Simulation summary

According to r2SCAN, ordered Hf0.25Zr0.75O2 (space group C222) (biaxially strained by +3% in the (100) plane) has an electron effective mass m* of 0.69 m0.
At the PBEsol level, SnAg2Au3 (space group C2/m) shows a density of 14.30 g/cc, an average nearest-neighbor distance ⟨dNN⟩ of 2.838 Å, a lattice parameter along the a axis of 8.959 Å, a unit-cell parameter b of 4.874 Å, a lattice constant c of 5.728 Å and an angle between the a and c axes of the conventional cell of 120.8 °.
At the MS2 level, Al2TaTi (space group Cmmm) shows a formation energy per atom of -0.33 eV atom⁻¹.
At the LDA+SOC level, CoTe2 (space group P-3m1) shows a density of electronic states g(E) within roughly 0.2 eV on either side of the Fermi level of 0.529 states/eV per atom and a Fermi-surface average of vF of 5.129 10⁵ m/s.
According to GW (G0W0@PBE), Al4PAs3 (space group P-43m) (+2% uniaxial strain along [001], other dimensions held) has a calculated VBM–CBM gap of 1.85 eV.
At the PBEsol level, Sn3As4 (space group P63/m) shows a cell volume per atom of 31.6 Å³ per atom.
According to HSE06@PBE, SnSi2O6 (space group C2) (biaxially strained by -1.2% in the (100) plane) has a calculated VBM–CBM gap of 5.22 eV.
At the PET-OMat-S (machine-learned potential) level, AgIn2Sr (space group P4/mmm) (ε_[100] = +1.5%, uniaxial) shows a cell volume per atom of 26.6 Å³ per atom.
According to r2SCAN, RuSn2 (space group I4/mcm) (at 5 GPa) has a relative volume variation of -3.388 %.
According to PBE+D3(BJ), HfZr2TaSe8 (space group P2/m) has a cell volume per atom of 23.3 Å³ per atom.
According to PBE, InCuO2 (space group R3m) (at 1.5 gigapascals) has a cell volume per atom of 13.9 Å³ per atom. In the lab, InCuO2 (R-3m) at ambient pressure shows a volume of 13.60 Å³/atom (diffraction).
At the SevenNet-l3i5 (machine-learned potential) level, YSi2NbO8 (space group I-4) (biaxially strained by -1.2% in the (001) plane) shows a cell volume per atom of 10.2 Å³ per atom.
According to PBE+SOC, niccolite (NiAs) (initial space group P63/mmc) has a density of electronic states g(E) within roughly 0.2 eV on either side of the Fermi level of 0.599 states/eV per atom.
According to PET-OMat-S (machine-learned potential), ordered In0.5Ga0.5Sb (space group P3m1) (at 2 gigapascals) (remark: without LO-TO splitting) has a highest phonon wavenumber at q = 0 (without LO–TO splitting) of 202 1/cm.
At the SevenNet-0 (machine-learned potential) level, NbLi2SbO6 (space group R3) (R3 ordered phase, 77% dissimilar pairs) shows a formation energy per atom of -2.07 eV atom⁻¹.
According to r2SCAN, Mo3NbSe8 (space group Pmm2) (remark: doubtful: it includes the strain energy of another functional's geometry) has a formation energy per atom of -0.79 eV atom⁻¹.
At the GFN1-xTB (tight binding) level, B3PAs2 (space group Imm2) (under biaxial strain of +2.4% in the (100) plane, other dimensions fixed) shows a calculated VBM–CBM gap of 1.42 eV.
According to PET-OMat-S (machine-learned potential), ReMoO6 (space group P4/mmm) (+2.4% biaxial strain in the (001) plane, other dimensions held) has a total energy per atom referenced to zero strain of 27.67 meV atom⁻¹ and a mean in-plane normal stress in the tension-positive convention of 12.47 GPa.
According to MACE-MPA-0 (machine-learned potential), ordered Si0.5Sn0.5 (space group P3m1) (biaxially strained by +2% in the (11-20) plane) has a total energy per atom referenced to zero strain of 6.131 meV atom⁻¹ and a mean in-plane normal stress in the tension-positive convention of 1.774 GPa.
According to optB86b-vdW, AgMg2GaSe4 (space group Pmn21) (+3.6% biaxial strain in the (010) plane) has an electron effective mass m* of 0.14 m0.
At the r²SCAN+rVV10 level, La2FeAlO6 (space group Pmmm) (remark: doubtful) shows a maximum atom-resolved spin moment of 3.856 Bohr magnetons.
According to PBE0, ordered Si0.5Ge0.5 (space group Amm2) has a calculated VBM–CBM gap of 1.66 eV. Experiment gives Si0.5Ge0.5 (alloy, amorphous) an optical gap of 1.43 eV (film, hydrogenated a-Si,Ge:H, about 50 at.% Ge, magnetron sputtered, Tauc plot).
At the LDA level, AlGa2PAs2 (space group I-4m2) shows a cell volume per atom of 21.6 Å³ per atom.
At the PET-OMat-S (machine-learned potential) level, TiTa5Ru6 (space group P2/m) (at 12 GPa) shows a cell volume per atom of 15.1 Å³ per atom.